Calculated properties

α-PtO2 (P-3m1); r2SCAN + SOC; r2SCAN gap with SOC 1.71 eV [measured: PtO2 (P-3m1): band gap 1.3 eV (film, optical)]
ordered Hf₀.₇₅Ti₀.₂₅Se₂ (R3̄m, no. 166); r2SCAN + SOC; r2SCAN gap with SOC 0.12 eV
Y₂Ge₂O₇ (P1̄, no. 2); r2SCAN + SOC; r2SCAN gap with SOC 4.28 eV
C₈H₁₂Cd₂O₁₁ (P1̄, no. 2); r2SCAN + SOC; r2SCAN gap with SOC 4.91 eV
palmierite-type Ba₃Nb₂O₈; r2SCAN + SOC; r2SCAN gap with SOC 5.27 eV
BaCaSe2 (P63/mmc); r2SCAN + SOC; r2SCAN gap with SOC 2.10 eV
Mg₂Ni₃O₈ (P6₃mc, no. 186); r2SCAN + SOC; r2SCAN gap with SOC 0.63 eV
Tl4Sb2O5 (Cm); r2SCAN + SOC; r2SCAN gap with SOC 1.90 eV